Crystal, Symmetry, System, Theory, Remark, Result, measured
Al2SiO, I-42d, -, TPSS, doubtful: it includes the strain energy of another functional's geometry, enthalpy of formation -0.9 eV per atom, -
K4AuH3, Fmmm, -, LDA, doubtful: it includes the strain energy of another functional's geometry, enthalpy of formation -0.2 eV per atom, -
Cd2Ge3O8, C2/m, -, r2SCAN, -, cell volume per atom 11 Å^3/atom, -
Al2B6N5P3, P3m1, "+2% uniaxial strain along [1-100], other dimensions held", GFN1-xTB (tight binding), -, strain energy 3.780 meV/atom; uniaxial stress σ (positive in tension) 6.154 GPa, -
Ga2Ag2ScSr, P-3m1, -, PBEsol, -, cell volume per atom 22 Å^3/atom, -
Pb2Ge3Se5, R-3m, -, PET-MAD-S 1.6 (machine-learned potential), -, enthalpy of formation -0.3 eV per atom, -
C16H8N2, P-1, -, PET-OMat-S+D3(BJ) (machine-learned potential), -, cell volume per atom 10 Å^3/atom, "volume = 10.40 Å³/atom (293 K, diffraction)"
Al4MgSr, P6/mmm, on the lattice of SrMgGa4, PET-OMat-S (machine-learned potential), -, bulk modulus K 55 GPa, -
β-O, -, -, HSE06+D3, -, cell volume per atom 19 Å^3/atom, -
ordered NbAs0.5P0.5, Cm, +3% uniaxial strain along [001], r2SCAN, -, cell volume per atom 17 Å^3/atom, -
In2STe2, P2/m, -, BEEF-vdW, -, cell volume per atom 31 Å^3/atom, -
ZnPd2Ca2, Immm, -, PBEsol, -, enthalpy of formation -0.7 eV per atom, -